Computed values

rhodochrosite (MnCO3) in R-3c / GGA-PBE / calculated band gap 2.41 eV
NbTeSe, 2D sheet / GGA-PBE / work function 4.66 eV
tetragonal ordered PbS₀.₅Se₀.₅ in P4/nmm, tetragonal, -1.5% biaxial strain parallel to (001) / PET-MAD-S 1.6 (machine-learned potential) / volume 27.4 Å³ per atom
hexagonal Ag₃Au₃Sn₂ in P6̄m2, hexagonal / r²SCAN / density 12.60 g/cm³ / mean distance to the nearest neighbour 2.946 Å / lattice constant a 6.068 Å / lattice constant c 4.761 Å / mean distance from the Au site to its 12 nearest neighbours 2.993 Å
alpha-molybdenum disilicide, +1.5% biaxial strain parallel to (110) / GGA-PBE / calculated band gap 0.00 eV
FeCoNi in Imm2, +2% uniaxial strain along [100] / GGA-PBEsol (remark: doubtful) / net magnetic moment 1.59 μB per atom [lab value: unstrained Fe0.3333Co0.3333Ni0.3333 (alloy, Fm-3m): saturation moment per atom 1.7 μB (5 K, SQUID magnetometry)]
orthorhombic stannous oxide (SnO) in Pmn2₁, orthorhombic / LAK / mean electron effective mass 0.35 electron masses
tetragonal copper monoselenide (CuSe) in P4₂/mmc, tetragonal / r²SCAN / density of states within about 0.2 eV of the Fermi level 0.359 states/eV per atom / mean Fermi velocity 7.214 10⁵ m/s
orthorhombic NaCu₄CrF₁₂ in Cmmm, orthorhombic / PBE+U / volume 12.5 Å³ per atom
WTeMoO9 in P3m1, +4.5% shear strain between [0001] and [1-100] / CHGNet 0.3.0 (machine-learned potential) / energy relative to the unstrained cell 16.27 meV/atom / shear stress 7.401 GPa
RuVO4 in Cmmm / LDA / density 6.178 g/cm³ / mean distance to the nearest neighbour 1.887 Å / lattice constant a 6.469 Å / lattice constant b 6.569 Å / lattice constant c 2.733 Å / mean distance from the V site to its 6 nearest neighbours 1.879 Å
TiSeTe in P-6m2, on the lattice of MoSeTe / r²SCAN+rVV10 / density of states within about 0.2 eV of the Fermi level 0.587 states/eV per atom
tetragonal Cs₂LiGaI₆ in P4/mmm, tetragonal / SevenNet-l3i5 (machine-learned potential) / volume 42.1 Å³ per atom
InGa2AlO6 in R3, -3% uniaxial strain along [1-100] / MACE-MPA-0 (machine-learned potential) / energy relative to the unstrained cell 7.367 meV/atom / uniaxial stress, positive in tension -7.728 GPa
wurtzite magnesium telluride, uniaxial [11̄00] strain of +2% / LDA / mean electron effective mass 0.16 electron masses
cubic Cs₃ScBr₆ in Fm3̄m, cubic / GGA-PBEsol / volume 41.9 Å³ per atom